r2SCAN gives SiO2 in #141 a theoretical smallest direct gap of 7.352 eV. In the lab, SiO2 (P42/mnm) shows an optical gap of 8.75 eV (single crystal, 290 K, optical absorption threshold). PBE0@PBE predicts that wurtzite GaN (-0.75% biaxial strain in the (0001) plane) has a theoretical smallest direct gap of 3.634 eV. When unstrained GaN (hexagonal, P63mc) is measured, the band gap is 3.4 eV. PBEsol gives TiSi2C3 in P3m1 (-1.5% biaxial strain in the (0001) plane) a theoretical smallest direct gap of 1.074 eV. r2SCANh predicts that ordered Cd0.5Zn0.5S0.5Se0.5 in #25 (+1.6% uniaxial strain along [001]) has a theoretical smallest direct gap of 1.911 eV. Experiment gives Cd0.5Zn0.5S0.5Se0.5 (wurtzite, P63mc) a band gap of 2.43 eV (film, 300 K, optical transmission).